Simulation summary

compound  space group  system  functional  remark  result  experiment
ZrNb₅CN₅  No. 156  +3% uniaxial strain along [11-20], other dimensions held  PET-OMat-S (machine-learned potential)  -  elastic strain energy 15.11 meV/atom; uniaxial stress (tension positive) 14.20 GPa  -
Ba₂SrHf₃O₉  No. 123  -  GGA-PBEsol  -  volume per atom 14.1 Å^3/atom  -
LiPt₄Au₂Cd  No. 47  +2.4% biaxial strain in the (001) plane, other dimensions held  WC  -  electronic DOS in a window of about ±0.2 eV centered on the Fermi energy 0.522 states/eV per atom  -
Bi2Se  P-3m1  +1% biaxial strain in the (10-10) plane  r²SCAN  doubtful  electronic DOS in a window of about ±0.4 eV centered on the Fermi energy 0.445 states/eV per atom; elastic strain energy 1.050 meV/atom  -
NiAgPt2  R-3m  on the lattice of NiAgCu2  GGA-PBEsol  -  net magnetic moment μ 0.24 μB/atom  -
ordered In₀.₅Ga₀.₅Se  No. 156  -  optB88-vdW  -  effective mass of electrons 0.10 mₑ  -
rock-salt TlBr  Fm-3m  -1.2% uniaxial strain along [001]  HSE06@PBE  -  calculated band-gap energy 2.46 eV  unstrained TlBr (Pm-3m): band gap = 2.7 eV
CaTi₂Pb₂  No. 129  -  GGA-PBEsol  -  electronic DOS in a window of about ±0.2 eV centered on the Fermi energy 1.700 states/eV per atom  -
TaMo₅  No. 65  -1% biaxial strain in the (001) plane  GGA-PBE  -  maximum distance from Mo to its first-shell neighbors 3.208 Å; strain along the (001) plane normal 0.684 %  -
NaYZr₂O₆  No. 123  at 4 GPa  HSE06@PBE  -  calculated minimum vertical band gap 4.802 eV  -
Sc₂In₂AlN₅  No. 12  -  LDA  -  calculated minimum vertical band gap 1.546 eV  -
yttrium oxychloride  -  2D sheet  GGA-PBE  -  electron affinity 2.54 eV  -
cubic perovskite strontium ferrate(IV)  -  spins ferromagnetic  GGA-PBE  -  unit-cell edge length a 3.850 Å; volumetric mass density 5.573 g cm⁻³; mean nearest-neighbour distance 2.084 Å  SrFeO3 (perovskite, Pm-3m): a = 3.87 Å (cubic or pseudocubic perovskite cell; oxygen content given as 3-x), density = 5.488 g/cm³ (from unit-cell volume)
Hf₅SiN₈  No. 166  at 10 GPa  MACE-MPA-0 (machine-learned potential)  -  volume per atom 11.8 Å^3/atom  -
Pu2C3-type lanthanum sesquicarbide  -  +0.8% biaxial strain in the (001) plane  PET-MAD-S 1.6 (machine-learned potential)  -  volume per atom 17.2 Å^3/atom  unstrained La2C3 (I-43d): volume = 17.14 Å³/atom (diffraction)
L12 Fe3Ni  Pm-3m  -  GGA-PBEsol  -  enthalpy of formation 0.05 eV atom⁻¹  -